We ran PET-OMat-S (machine-learned potential) on ZnGa4As4S (R3m, no. 160) (remark: without LO-TO splitting) and found that its highest zone-center phonon is 322 cm-1. When MgRuCoSi (F-43m, no. 216) is calculated with GGA-PBEsol, the computed band gap is 0.00 eV. We ran SevenNet-0 (machine-learned potential) on Pt4Pd3In (I4/mmm, no. 139) and found that its bulk modulus is 194 GPa. When HfTi2C (Cmmm) is calculated with DFT-LDA, the formation energy is -0.47 eV/atom. Measurements on Mn (P4132) at ambient pressure find a band gap of 0 eV (a metal, no gap). We ran GGA-PBEsol on Mn (manganese metal) (R-3m, no. 166) (15 GPa) and found that its computed band gap is 0.00 eV. In the lab, In0.8Ga0.2As (alloy, F-43m) shows a highest zone-centre phonon of 250 cm⁻¹ (far-infrared reflectivity). We ran GGA-PBEsol on In4GaAs5 (Imm2) (remark: without LO-TO splitting) and found that its highest zone-center phonon is 242 cm-1. When Mg2CdBN3 (P63/mmc) is calculated with rSCAN, the volume is 13.7 Å³/atom. When Zn3WN4 (I-42m, no. 121) ((100) biaxial strain, ε = -2%) is calculated with GGA-PBEsol, the volume is 11.8 Å³/atom. We ran r²SCAN on CaZnGa4O8 (F-43m, no. 216) and found that its density is 5.462 g/cm³, its mean distance to the nearest neighbour is 2.007 Å, its lattice constant a is 8.541 Å, its mean distance from Zn to its 4 nearest neighbours is 2.028 Å and its mean distance from Ca to its 4 nearest neighbours is 2.121 Å. We ran WC on BaSrCuAg (F-43m, no. 216) and found that its volume is 27.6 Å³/atom. We ran HSE on NaAuF6 (R-3, no. 148) and found that its computed band gap is 4.26 eV. We ran GGA-PBEsol on Li2ZnSiSe2S2 (C2, no. 5) and found that its transverse speed of sound in a polycrystal is 2.391 km/s and its elastic Debye temperature is 290.3 K.